DFT results

According to LDA, a (001) slab of HfPtPd2 (space group Cmcm) (4.6 Å film) has a calculated band gap of 0.00 eV. According to HSE06, a (110) slab of Ta3W5 (space group P4/mmm) (9.0 Å film) has a calculated band gap of 0.00 eV. According to HSE06, BaCoSeSO8 (space group Cm) has a calculated band gap of 4.61 eV. According to HSE06, a (010) slab of MgPb2SnSe4 (space group C2/m) (6.3 Å film) (remark: doubtful: the run may have ended in a false, metastable or unconverged electronic or spin state) has a calculated band gap of 0.00 eV. According to OFR2, YRuSi (space group P4/nmm) has a calculated band gap of 0.00 eV. At the r2SCAN level, HfNb2Mo (space group P4/mmm) shows a calculated band gap of 0.00 eV. At the PBEsol level, a (010)-oriented film of Ti4In (about 8 Å thick ({001} on the underlying tetragonal axes), with Al for the outermost In) shows a calculated band gap of 0.00 eV. At the BEEF-vdW level, Lu4As2SbBi (space group P2/m) shows a calculated band gap of 0.00 eV. According to HSE06, a (100) film of Ca2Pd2Bi (about 8 Å thick (on the ordered crystal's own axes), with Sr for the outermost Ca) has a calculated band gap of 0.00 eV. According to HSE12, a nanosheet of AsP3 (space group Pm) (1 layer) has a calculated band gap of 2.84 eV. At the LDA level, Zr3S (space group I-4) shows a calculated band gap of 0.00 eV. At the HSE06 level, TiGe (space group Cmcm) shows a calculated band gap of 0.00 eV. According to r2SCAN, HfTaIr6 (space group Fm-3m) has a calculated band gap of 0.00 eV. At the HSEsol level, MgLaZnIn (space group F-43m) shows a calculated band gap of 0.00 eV. At the HSE12s level, a (11-20) slab of Cr3N (space group P6322) (6.9 Å film) shows a calculated band gap of 0.00 eV. According to HSE06, ZrCoSi3 (space group Cmmm) has a calculated band gap of 0.00 eV. At the HSE12 level, a (11-20) slab of MgZn2O3 (space group P-3m1) (9.0 Å film) shows a calculated band gap of 2.80 eV. Experimentally, MgZn2O3 (alloy, P63mc) has a band gap of 3.99 eV (film, optical transmission). At the r2SCAN level, the (100) surface of Ge (space group P43212) (5.9 Å film, hydrogen-capped) shows a calculated band gap of 1.64 eV. According to SCAN, TiNiCo6 (space group Fm-3m) (remark: doubtful) has a calculated band gap of 0.00 eV. According to r2SCAN, a (010) slab of MnCo3Ga2 (space group Cmmm) (11.9 Å film) has a calculated band gap of 0.00 eV. According to r2SCAN+rVV10, a nanosheet of Pt2SSe2Te (space group P21) (3 layers) has a calculated band gap of 0.84 eV. According to HSE06, Na3LiH12Si8O24 (space group P1) has a calculated band gap of 6.99 eV. At the HSE06 level, a (10-10) slab of Mg6Ir2Ag (space group P-3m1) (7.9 Å film) shows a calculated band gap of 0.00 eV. At the r2SCAN level, a (100) slab of LaRuNiGa2 (space group P4/nmm) (4.3 Å film) shows a calculated band gap of 0.00 eV.